Computed values

At the LDA level, WTi3O8 in C222 shows a magnetic moment of 0.10 μB per atom. At the MACE-MPA-0 (machine-learned potential) level, hcp magnesium in P63/mmc ((11-20) plane strained biaxially by -1.2%) shows an elastic strain energy of 1.408 meV per atom and a mean in-plane stress (negative in compression) of -0.823 GPa. According to LDA, a sheet of LaZrBr2 (+2.4% biaxial strain in its plane) has an electronic DOS in a window of about ±0.2 eV centered on the Fermi energy of 1.243 states/eV per atom. At the GW (G0W0@PBE) level, indium niobate in P-4m2 (at a pressure of 4 GPa) shows a computed lowest direct bandgap of 3.442 eV. According to revPBE, Ni2In3 in P-3m1 has an electronic DOS in a window of about ±0.2 eV centered on the Fermi energy of 0.366 states/eV per atom. At the HSE06 level, LaCuS2 in P21/c (-2% uniaxial strain along [010]) shows a computed lowest direct bandgap of 2.287 eV. At the PBE+D3(BJ) level, W3ReS2Se6 in Pm ((001) plane strained biaxially by +0.5%) shows an electronic DOS in a window of about ±0.4 eV centered on the Fermi energy of 0.211 states/eV per atom, an elastic strain energy of 0.519 meV per atom and a mean in-plane stress (negative in compression) of 1.056 GPa. At the r2SCAN+rVV10 level, ordered In0.5Ga0.5Se in P3m1 (uniaxially strained by -1.5% along [11-20]) shows a reciprocal of the direction-averaged inverse hole effective mass of 0.252 m₀. At the SevenNet-0 (machine-learned potential) level, trinickel boride in R-3c shows a modulus of rigidity (Hill average) of 39.98 GPa, a Young's modulus (Voigt–Reuss–Hill average) of 111.8 GPa, a C11 of 235.7 GPa, a C12 of 164.3 GPa, a C13 of 154.4 GPa and a C33 of 236.7 GPa. At the MACE-MPA-0 (machine-learned potential) level, CsKCdSe2 in P-4m2 (same cell size and shape as CsKMgSe2) shows a modulus of rigidity (Hill average) of 8.72 GPa, a Young's modulus (Voigt–Reuss–Hill average) of 23.51 GPa, a C11 of 36.67 GPa, a C12 of 17.54 GPa, a C13 of 19.29 GPa and a C33 of 48.54 GPa. At the PBE+D3(BJ) level, NbPI in P-6m2 shows an atomic volume of 22.5 Å³ per atom. At the PBE+U level, MgAu2CrF7 in Imma shows a maximum local spin moment of 2.910 Bohr magnetons. At the MACE-MPA-0 (machine-learned potential) level, B2 TiRu in Pm-3m (remark: without LO-TO splitting) shows an ω_max(Γ) of 209 cm⁻¹. According to PBE, Ta3Co3Ge2Si in P21/m has a unit-cell edge length a of 6.252 Å, a lattice constant b of 3.715 Å, a lattice constant c of 10.77 Å and a cell angle beta (conventional cell) of 90.30 degrees. At the GW (G0W0@PBE) level, ordered Ge0.5Si0.5O2 in Cmmm ([001]–[010] shear strain: +4.5%) shows a computed band gap of 5.01 eV. According to rigid-ion Morse (force field), magnesium orthogermanate in P-3m1 has a C44 of 53.79 GPa. According to PBEsol, rocksalt hafnium carbide in Fm-3m has an electronic density of states at the Fermi level N(E_F) of 0.149 states/eV per atom. According to revTPSS, MgZn2O3 in Imm2 ([001] axis strained by +2.4%, remaining dimensions unchanged) has a computed lowest direct bandgap of 1.343 eV. In the lab, MgZn2O3 (alloy, P63mc) shows a band gap of 3.99 eV (film, optical transmission). At the PW91 level, MnFeGe4 in I422 ((100) plane strained biaxially by +2%) shows an electronic DOS in a window of about ±0.2 eV centered on the Fermi energy of 0.577 states/eV per atom. According to PBE, rocksalt zinc sulphide in Fm-3m has a polycrystalline longitudinal elastic wave velocity v_l of 5.500 km s⁻¹, a transverse sound velocity v_t of the polycrystalline aggregate of 3.035 km s⁻¹ and a Debye characteristic temperature from elastic data of 393.5 K. In the lab, ZnS (F-43m) shows a longitudinal speed of sound of 5.398 km/s (295 K, Voigt-Reuss-Hill average of measured elastic constants) and a transverse speed of sound of 2.776 km/s (295 K, Voigt-Reuss-Hill average of measured elastic constants). In the lab, ZnS (phase not stated) shows a Debye temperature of 315 K. According to HSE06, Li2TiWO6 in R3 (uniaxially strained by -1.2% along [0001]) has a computed lowest direct bandgap of 4.227 eV. According to PBE+U, CdNi3Zn4O8 in P3m1 has a magnetic moment of 0.38 μB per atom. According to PBEsol, rocksalt vanadium nitride in Fm-3m (remark: doubtful: two programs disagree under PBEsol) has a modulus of rigidity (Hill average) of 173.1 GPa, a Young's modulus (Voigt–Reuss–Hill average) of 444.0 GPa, a C11 of 680.6 GPa, a polycrystalline Poisson's ratio ν (Hill average) of 0.283, a polycrystalline longitudinal elastic wave velocity v_l of 9.514 km s⁻¹ and a transverse sound velocity v_t of the polycrystalline aggregate of 5.234 km s⁻¹. Experiment gives VN (Fm-3m) a shear modulus of 142 GPa (NaCl type) and a Young's modulus of 380 GPa (cubic, 298 K). Experiment gives VN (Fm-3m) a Poisson's ratio of 0.256 (film, VRH average of measured elastic constants). Experiment gives VN (cubic, Fm-3m) a C11 of 537 GPa (epitaxial single-crystal film on MgO(001), 2.6 um thick, SAW velocity directional variation). According to PBEsol, ordered Ge0.75Si0.25O2 in C2/m has a computed lowest direct bandgap of 2.288 eV. At the r2SCAN level, Hf5NbN6 in P-3m1 ((0001) plane strained biaxially by -1%) shows a unit-cell edge length a of 3.149 Å, a lattice constant c of 15.70 Å, a theoretical density of 13.17 g cm⁻³, a nearest-neighbor distance averaged over all atoms of 2.229 Å, a shortest N nearest-neighbour distance of 2.194 Å and a longest N bond length in the first coordination shell of 2.258 Å. At the AM05 level, Al2NP in R3m (uniaxially strained by -3% along [1-100]) shows an elastic strain energy of 5.231 meV per atom and a uniaxial stress σ (positive in tension) of -4.064 GPa. At the LDA (VWN) level, a sheet of ordered ZrSe1.5S0.5 shows a reciprocal of the direction-averaged inverse hole effective mass of 0.170 m₀. According to rVV10, gold difluoride in Pbca has an electronic DOS in a window of about ±0.4 eV centered on the Fermi energy of 0.446 states/eV per atom and a max. Γ phonon freq. (computed cell) of 458.1 cm⁻¹. At the revTPSS level, Al3AsSb2 in P3m1 ((10-10) plane strained biaxially by -2%) shows a computed band gap of 0.52 eV. At the PBE level, TiSiC2 in P3m1 shows a bulk modulus B of 175 GPa. According to PET-OMat-S (machine-learned potential), AgIn in Pm-3m has a structural energy difference relative to the P4/mmm form of 37.92 meV per atom. At the PBE level, TiTaAlC in P63mc shows an electronic DOS in a window of about ±0.4 eV centered on the Fermi energy of 0.346 states/eV per atom.